Calculated properties

crystal & symmetry & case & theory & remark & result & measured \\
\hline
Ca2SiB7 & Cmmm & - & DFT (r2SCAN) & - & volume 12.3 Å³ per atom & - \\
RbNaCu2O4 & P-1 & - & r2SCAN+rVV10 & - & density 4.26 g/cm³; energy above competing phases 38 meV/atom; cohesive energy 3.84 eV/atom & - \\
Cs2TiGa2As4 & P42/mcm & - & DFT (r2SCAN) & - & net moment 0.00 μB per atom & - \\
YZnSn & P3m1 & - & DFT (r2SCAN) & - & net moment 0.00 μB per atom & - \\
TmBS3 & P63/m & - & hybrid DFT (HSE06) & - & volume 22.1 Å³ per atom & - \\
Gd3Ni2 & Cmcm & - & DFT-PBE & - & energy of formation -0.25 eV per atom & - \\
ThTaN3 & Pnma & species: O2 & DFT (r2SCAN) & - & energy given off on taking up O2 7.42 eV per molecule; mass that the first step takes up as O2 7.0 % & - \\
Rh4CuAl3 & Im-3m & - & DFT (r2SCAN) & - & bulk modulus 216 GPa & - \\
YbNiH3 & Pm-3m & - & DFT (r2SCAN) & - & shear modulus 59.4 GPa; Young's modulus 152 GPa & - \\
Fe3NiP4 & Pm & - & DFT (r2SCAN) & - & largest atomic moment 1.34 μB; magnetisation 0.20 T; size of the spin polarisation at Fermi level 30 %; lead of parallel spins over the best other order -12 meV per magnetic atom & - \\
FeTa4S8 & P63/mmc & - & DFT (r2SCAN) & - & volume 18.1 Å³ per atom & - \\
TlFeF6 & R-3 & - & r2SCAN+U & - & computed band gap 3.21 eV & - \\
SrTa2O6 & Pnma & - & DFT (r2SCAN) & - & volume 13.2 Å³ per atom & volume 13.12 Å³/atom (diffraction) \\
CuZnBS3 & Cc & - & DFT (r2SCAN) & - & volume 15.8 Å³ per atom & - \\
IrAl2 & I4/mmm & - & DFT (r2SCAN) & - & energy of formation -0.76 eV per atom & - \\
LiInSe2 & R-3m & - & r2SCAN+rVV10 & - & density 5.45 g/cm³; energy above competing phases 36 meV/atom; cohesive energy 3.41 eV/atom & LiInSe2 (orthorhombic, Pna21): density 4.47 g/cm³ \\
AgBaF4 & Cmc21 & - & DFT (r2SCAN) & - & density 5.28 g/cm³; energy above competing phases 12 meV/atom; cohesive energy 4.15 eV/atom & - \\
TlBi3O4Br4 & Amm2 & - & vdW-DF3-opt2 & - & density 8.01 g/cm³; energy above competing phases 23 meV/atom & - \\
TiVMo2O6 & R3 & - & r2SCAN+U+rVV10 & - & largest atomic moment 2.04 μB; lead of parallel spins over the best other order -231 meV per magnetic atom & - \\
U2FeP2 & P63/mmc & - & DFT (r2SCAN) & the magnetic order is undecided & net moment 0.00 μB per atom & - \\
FeTa2VO8 & P2 & - & r2SCAN+U & - & largest atomic moment 4.01 μB; magnetisation 0.00 T; lead of parallel spins over the best other order -14 meV per magnetic atom & - \\
SrZnAs2 & Imm2 & - & DFT (r2SCAN) & - & density 5.44 g/cm³; energy above competing phases 23 meV/atom; cohesive energy 3.09 eV/atom; states at Fermi level 0.042 per eV per atom & - \\
CaVO3 & Pnma & - & DFT (r2SCAN) & - & largest atomic moment 0.71 μB; magnetisation 0.17 T; lead of parallel spins over the best other order 0.0 meV per magnetic atom & - \\
Ba2PbCeO6 & P21/c & - & DFT (r2SCAN) & - & density 7.25 g/cm³; cohesive energy 5.49 eV/atom & - \\